DFT results

- WTiSiGe3 in C2: PET-OMAD-S (machine-learned potential) formation energy -0.31 eV atom⁻¹
- OsCuAl in P4/nmm: SCAN (remark: doubtful: it includes the strain energy of another functional's geometry) formation energy -0.29 eV atom⁻¹
- Hf3Se5Te in P3m1, trigonal: rVV10 formation energy -1.19 eV atom⁻¹
- InSb in I4/m, tetragonal: PBEsol formation energy 0.03 eV atom⁻¹ [observed: InSb (F-43m): formation enthalpy = -30.5 kJ/mol]
- Ga4NP2As in Cm, monoclinic: HSE06 formation energy -0.36 eV atom⁻¹
- Sc6Pd3Li2Ag in Immm: PBEsol formation energy -0.49 eV atom⁻¹
- Co2FePb in Fm-3m, cubic: PBEsol formation energy 0.35 eV atom⁻¹
- Ti4PdAg in Cmmm: r²SCAN+SOC formation energy -0.24 eV atom⁻¹
- La3Bi2Se in Immm, orthorhombic: HSE06 formation energy -1.59 eV atom⁻¹
- TaTi2C3 in P-6m2, hexagonal: WC (remark: doubtful: it includes the strain energy of another functional's geometry) formation energy -0.28 eV atom⁻¹
- Y3RuZn2 in P4/mmm, tetragonal: HSE06 formation energy -0.45 eV atom⁻¹
- FeNiCu2 in I-4m2, tetragonal: RPA@PBEsol (remark: doubtful: it includes the strain energy of another functional's geometry) formation energy 0.01 eV atom⁻¹
- As4O7 in P-1, triclinic: HSE06 formation energy -1.09 eV atom⁻¹
- Ag2PbSnS2Se2 in C2, monoclinic: r2SCAN formation energy -0.39 eV atom⁻¹
- NbCoPd in Imm2, orthorhombic: HSE06 (remark: doubtful) formation energy -0.03 eV atom⁻¹
- Zr2Ni2GaSb in I-42d, tetragonal: HSE06 formation energy -0.84 eV atom⁻¹
- ordered SrSe0.25S0.75 in Cmmm, orthorhombic: r²SCAN+rVV10 formation energy -2.50 eV atom⁻¹
- SrPd2P2 in P4/mmm, tetragonal: LAK formation energy -0.80 eV atom⁻¹
- Sc2CuRh3Si4 in C222, orthorhombic: HSE06 formation energy -1.03 eV atom⁻¹
- Al2Y in I4/mmm, tetragonal: SCAN+rVV10 formation energy -0.28 eV atom⁻¹ [observed: Al2Y (Fd-3m): formation enthalpy = -160.4 kJ/mol (Calvet calorimetry)]
- Bi2Sn3Sb6 in R3m, rhombohedral: vdW-DF2 formation energy 0.04 eV atom⁻¹
- HfNbMo2 in Pm: HSE06 (remark: doubtful: it includes the strain energy of another functional's geometry) formation energy 0.05 eV atom⁻¹
- LaSn2 in P-3m1, trigonal: r2SCAN formation energy -0.59 eV atom⁻¹
- HfZr2Se6 in R-3, rhombohedral: revTPSS (remark: doubtful: it includes the strain energy of another functional's geometry) formation energy -1.40 eV atom⁻¹